We ran DFT (PBEsol) on ordered Ga0.5Al0.5P0.75Sb0.25 (C2) and found that its volume per atom is 22.2 A^3/atom.

We ran vdW-DF-cx on BaCo2B2 (I4/mmm) and found that its volume per atom is 14.6 A^3/atom.

We ran BEEF-vdW on W2VMo (Fm-3m) and found that its volume per atom is 15.4 A^3/atom.

We ran r2SCAN+D3(BJ)-ATM on Fr2Li3I5 (C2/m) and found that its volume per atom is 39.5 A^3/atom.

We ran DFT (r2SCAN) on Ta3CN2 (Amm2) and found that its volume per atom is 11.6 A^3/atom.

When As2SSe2 (R-3m) is calculated with CHGNet 0.3.0+D3(BJ) (machine-learned potential), the volume per atom is 21.5 A^3/atom.

We ran DFT (PBEsol) on HfNb2 (P-62m) and found that its volume per atom is 19.0 A^3/atom.

We ran DFT (r2SCAN) on ordered Rb0.5Cs0.5ZnAs0.75P0.25 (Cm) and found that its volume per atom is 29.0 A^3/atom.

We ran r2SCAN+rVV10 on NbNi3 (Pmmn) (+2% uniaxial strain along [010]) and found that its volume per atom is 12.0 A^3/atom. Measurements on unstrained NbNi3 (Pmmn) find a volume of 12.44 Å³/atom (diffraction).

When Ga2At3 (I4_1/amd) is calculated with DFT (r2SCAN), the volume per atom is 37.7 A^3/atom.

We ran DFT (r2SCAN) on Mg2IrPtCu4 (I4/mmm) and found that its volume per atom is 13.4 A^3/atom.

When ordered AgAlS0.5Se1.5 (C2) is calculated with OFR2, the volume per atom is 23.1 A^3/atom.

We ran DFT (r2SCAN) on ordered Rb0.5K0.5HI2 (I222) and found that its volume per atom is 36.7 A^3/atom.

We ran DFT (PBEsol) on D022 VAl3 (-1.6% uniaxial strain along [100]) and found that its volume per atom is 14.3 A^3/atom.

When Zn5S2SeTe2 (R3m) is calculated with DFT (r2SCAN), the volume per atom is 23.7 A^3/atom.

We ran hybrid DFT (HSE06) on B3PAsSb (P3m1) (-0.75% biaxial strain in the (0001) plane) and found that its volume per atom is 14.1 A^3/atom.

When Sr2AlNbO6 (Fm-3m) (+1% biaxial strain in the (110) plane) is calculated with DFT-LDA, the volume per atom is 11.6 A^3/atom.

When Ba4CuAu (P2/m) is calculated with DFT (PBEsol), the volume per atom is 38.2 A^3/atom.

We ran PET-OMat-S (machine-learned potential) on Al2NP (P3m1) (+1.6% biaxial strain in the (11-20) plane) and found that its volume per atom is 15.6 A^3/atom.

When Ba2PdPtH8 (C2/m) is calculated with SCAN+rVV10, the volume per atom is 13.9 A^3/atom.

When NbNi (P4/mmm) is calculated with DFT (r2SCAN), the volume per atom is 14.0 A^3/atom.

We ran DFT (r2SCAN) on Sn3NO4F3 (R3) and found that its volume per atom is 17.5 A^3/atom.

We ran MACE-MPA-0 (machine-learned potential) on Au2PdZn (P4/mmm) and found that its volume per atom is 16.3 A^3/atom.

We ran r2SCAN+D3(BJ) on ordered W0.75Mo0.25STe (P3m1) (-2% biaxial strain in the (0001) plane) and found that its volume per atom is 20.7 A^3/atom.